Computed values

## YbCrMnBi₂ (P3m1), +2% biaxial strain in the (0001) plane
DFT-PBE results
remark: 4f moments left out
density of states N(E) averaged over approximately EF ± 0.2 eV: 0.508 states/eV per atom
spin polarisation of the electronic states near the Fermi level: -50.84 %
largest on-site spin moment: 3.930 μB
strain-induced change in total energy: 3.385 meV atom⁻¹
average in-plane stress (tensile positive): 1.044 GPa

## MgFeO₂ (R-3m)
DFT-r2SCAN results
density of states N(E) averaged over approximately EF ± 0.2 eV: 0.413 states/eV per atom
average vF: 2.072 10⁵ m/s
spin polarisation of the electronic states near the Fermi level: -100 %
largest on-site spin moment: 3.633 μB

## RuO₂ (ruthenium dioxide) (P4₂/mnm), at 9 GPa
WC results
density of states N(E) averaged over approximately EF ± 0.2 eV: 0.522 states/eV per atom

## MnFe₃ (Cmmm)
AM05 results
density of states N(E) averaged over approximately EF ± 0.2 eV: 1.069 states/eV per atom
average vF: 2.958 10⁵ m/s
spin polarisation of the electronic states near the Fermi level: 42.20 %
largest on-site spin moment: 2.209 μB

## MnNiO₂ (I4₁/amd)
DFT-PBEsol results
density of states N(E) averaged over approximately EF ± 0.2 eV: 0.631 states/eV per atom
spin polarisation of the electronic states near the Fermi level: -2.58 %
largest on-site spin moment: 4.082 μB

## Ni₆TaGeSi (P-6)
DFT-r2SCAN results
density of states N(E) averaged over approximately EF ± 0.2 eV: 0.425 states/eV per atom

## WNb₂ (P-3m1), +1% biaxial strain in the (0001) plane, other dimensions held
DFT-PBE results
density of states N(E) averaged over approximately EF ± 0.2 eV: 0.982 states/eV per atom
strain-induced change in total energy: 4.864 meV atom⁻¹
average in-plane stress (tensile positive): 4.206 GPa

## CoNiAsI (P3m1), on the lattice of CoNiPI
DFT-PBEsol results
density of states N(E) averaged over approximately EF ± 0.2 eV: 0.923 states/eV per atom
average vF: 2.991 10⁵ m/s

## W₃MoIr₂Cu₂ (Pm), -1.5% biaxial strain in the (010) plane
DFT-PBEsol results
density of states N(E) averaged over approximately EF ± 0.2 eV: 0.688 states/eV per atom
strain-induced change in total energy: 12.44 meV atom⁻¹
average in-plane stress (tensile positive): -9.456 GPa

## CuInO₂ (copper indium oxide) (P3m1)
DFT-r2SCAN results
density of states N(E) averaged over approximately EF ± 0.2 eV: 0.427 states/eV per atom
average vF: 1.904 10⁵ m/s

## alpha-aluminum, at 4 GPa
AM05 results
density of states N(E) averaged over approximately EF ± 0.2 eV: 0.377 states/eV per atom
average vF: 14.65 10⁵ m/s
polarization-averaged intraband plasma energy: 12.34 eV
⟨ρλ⟩ (orientational average): 5.039 10⁻¹⁶ Ω m²
expt.: Al (Fm-3m) at ambient pressure: plasma energy = 14.76 eV (Drude parameter), product of resistivity and mean free path = 7.6 10⁻¹⁶ Ω m² (single crystal, by Fuchs' model, residual resistivity against thickness)

## B11 TiAg, +1.6% biaxial strain in the (110) plane
DFT-PBE results
density of states N(E) averaged over approximately EF ± 0.2 eV: 0.519 states/eV per atom
average vF: 3.264 10⁵ m/s
strain-induced change in total energy: 2.473 meV atom⁻¹
average in-plane stress (tensile positive): 1.272 GPa

## FeCoPtNi₅ (P4/mmm), +2.4% uniaxial strain along [110]
DFT-PBE results
density of states N(E) averaged over approximately EF ± 0.2 eV: 1.208 states/eV per atom
spin polarisation of the electronic states near the Fermi level: -69.34 %
largest on-site spin moment: 2.885 μB
strain-induced change in total energy: 4.777 meV atom⁻¹
uniaxial normal stress (compression negative): 5.267 GPa

## rhombohedral antimony, +2% biaxial strain in the (0001) plane, other dimensions held
PBEsol+D3(BJ) results
remark: doubtful
density of states N(E) averaged over approximately EF ± 0.2 eV: 0.069 states/eV per atom

## ZrSi (zirconium monosilicide) (Fm-3m)
rSCAN results
density of states N(E) averaged over approximately EF ± 0.2 eV: 0.222 states/eV per atom
average vF: 4.639 10⁵ m/s

## Cu₃Ag₃Sn₂ (R3m)
DFT-PBEsol results
density of states N(E) averaged over approximately EF ± 0.2 eV: 0.238 states/eV per atom